Computed values

CuSnO3 in Pmma, No. 51 by rVV10 => formation energy -1.15 eV/atom
InS in R-3m, +3% shear strain between [11-20] and [0001] by DFT (LDA) (remark: without LO-TO splitting) => highest zone-center phonon 301 cm-1 [experiment: unstrained InS (Pnnm): highest zone-centre phonon = 317.6 cm⁻¹ (single crystal, 300 K, Raman scattering)]
MgCd2Zn5S8 in P3m1, No. 156 by DFT-PBEsol (remark: doubtful: two programs disagree under PBEsol) => hole mass (harmonic mean over directions) 0.623 m_e
CaCo2O6 in P-31m, No. 162, +0.75% strain applied along the [11-20] axis by DFT-PBEsol => density of states within about 0.2 eV of the Fermi level 0.548 states/eV per atom, spin polarisation near the Fermi level -93.77 %, largest spin moment on one atom 1.119 μB, energy relative to the unstrained cell 0.311 meV/atom, uniaxial stress, positive in tension 1.226 GPa